| Formula | Symmetry | experiment | Functional | Bulk elastic modulus [GPa] |
|---|---|---|---|---|
| Al16Ni3Zr4 | P4/mmm | - | r2SCAN meta-GGA | 118 |
| InZnAu4Sc2 | R-3m | - | r2SCAN meta-GGA | 117 |
| C6H4BrNO | P21/c | - | r²SCAN+rVV10 | 13 |
| ordered GeTe0.2Se0.8 | C2/m | - | r2SCAN meta-GGA | 52 |
| FeYB2 | Pnma | - | r2SCAN meta-GGA | 134 |
| BaLaAgS3 | Cmcm | - | r²SCAN+rVV10 | 52 |
| Fe3(HPO4)4·4H2O | P21/c | - | r²SCAN+U | 55 |
| NbZr3C4 | R-3m | - | r2SCAN meta-GGA | 250 |
| Cu3Mg2Y | P63/mmc | - | r2SCAN meta-GGA | 72 |
| AuCo2Zr2 | P4/mbm | - | r2SCAN meta-GGA | 147 |
| Zn16RhZr2 | R3m | - | r2SCAN meta-GGA | 116 |
| AlRu2Sc3 | P4/mmm | - | r2SCAN meta-GGA | 119 |
| C12H8B2Br2O2 | P21/c | - | r²SCAN+rVV10 | 14 |
| SrMoO4 (strontium molybdate) | P21/c | SrMoO4 (scheelite, I41/a): bulk modulus 71 GPa (powder, 300 K, high-pressure x-ray diffraction) | r2SCAN meta-GGA | 55 |
| Bi2CuO4 (copper bismuth oxide) | I4/mmm | - | r2SCAN meta-GGA | 147 |
| SrTeS3 | P212121 | - | r²SCAN+rVV10 | 34 |